DFT results

| Formula | Space group | Case | expt. | Functional | Remark | Result |
|---|---|---|---|---|---|---|
| HfSF2 | #123 | - | - | HSE06@PBE | - | calculated widest DOS gap near the Fermi level E_F 2.708 eV; calculated electronic gap between occupied and empty levels 2.708 eV |
| rutile magnesium fluoride | - | neutral vacancy on the F sublattice, biaxially strained by -2.4% in the (001) plane, cell of 24 atoms | - | PBEsol | - | mean outward relaxation of the nearest neighbours around the defect -0.008 Å; max. displacement of host atoms 0.033 Å |
| Ba3BAsO3 | #194 | neutral Cu interstitial defect, supercell of 32 atoms | - | PBE | doubtful | net spin magnetic moment per cell 0.200 Bohr magnetons; highest spin moment of any atom 0.030 Bohr magnetons |
| ordered PtGe0.5Si0.5 | #26 | Ge-site In, on 1 of 8 sublattice sites | - | LDA | - | a-axis lattice constant 3.640 Å; b 6.009 Å; unit-cell edge length c 5.647 Å; mean dopant-site bond length (CN = 8) 2.729 Å; ΔV_atom/V_atom 1.060 % |
| BiSb3S3Te3 | - | Sb-site Sn (site 2 of 3) in a sheet, on 1 of 6 sublattice sites | - | LAK | doubtful: the moment doesn't fit the electron count, so bands are partly filled on this k-mesh | net spin magnetic moment per cell 0.778 Bohr magnetons; highest spin moment of any atom 0.160 Bohr magnetons |
| AlGaNAs | #156 | - | - | PET-OMat-S (machine-learned potential) | - | E_form -0.35 eV per atom |
| SrCu2Ga | R-3m | (11-20) surface, 8.4 Å film | - | PBE | - | DOS within ~0.2 eV of E_F 0.676 states/eV per atom |
| MgVAsO6 | Cm | - | - | SCAN | doubtful | hole effective mass (harmonic mean over directions) 5.609 m0 |
| ordered Ta0.5Nb0.5N | #187 | - | - | PBEsol | - | DOS within ~0.2 eV of E_F 0.189 states/eV per atom; average electron speed at the Fermi level 4.584 10⁵ m/s; Voigt–Reuss–Hill shear modulus 218.7 GPa; Young's modulus E in the Hill approximation 543.9 GPa; elastic stiffness c11 646.4 GPa; elastic stiffness c12 234.4 GPa |
| Bi4Sb2Te9 | - | nanosheet | - | r2SCAN+D4 | - | calculated widest DOS gap near the Fermi level E_F 0.981 eV; calculated electronic gap between occupied and empty levels 0.981 eV |
| lithium chloride | #166 | Li-site Zn, doped at 1 in 16, biaxially strained by +1% in the (111) plane | - | PBEsol | - | a-axis lattice constant 3.614 Å; unit-cell edge length c 8.884 Å; mean dopant-site bond length (CN = 6) 2.669 Å; ΔV_atom/V_atom 1.388 % |
| BaSc4Si3 | P4/mmm | Mn substituting for Sc, 12.5% Mn | - | PBE | - | a-axis lattice constant 4.562 Å; unit-cell edge length c 8.935 Å; mean dopant-site bond length (CN = 9) 2.975 Å; ΔV_atom/V_atom -2.503 % |
| Ni4MgO5 | #166 | - | - | PBE | - | DOS within ~0.4 eV of E_F 0.362 states/eV per atom; spin polarization P close to the Fermi level -6.16 %; highest spin moment of any atom 1.514 Bohr magnetons |
| silicon dioxide | #82 | - | SiO2 (P3221): volume = 12.58 Å³/atom (298 K, diffraction) | BKS (force field) | doubtful | volume 15.4 A^3/atom |
| Pb2FeNbO6 | Pmm2 | N substituting for O (next to 2 Nb), 16.7% N | - | PBEsol | not the ground state; doubtful: the moment doesn't fit the electron count, so bands are partly filled on this k-mesh | net spin magnetic moment per cell 3.867 Bohr magnetons; highest spin moment of any atom 2.747 Bohr magnetons |
| SnSi4Ge2C3 | #8 | - | - | r2SCAN | - | calculated band gap 0.00 eV |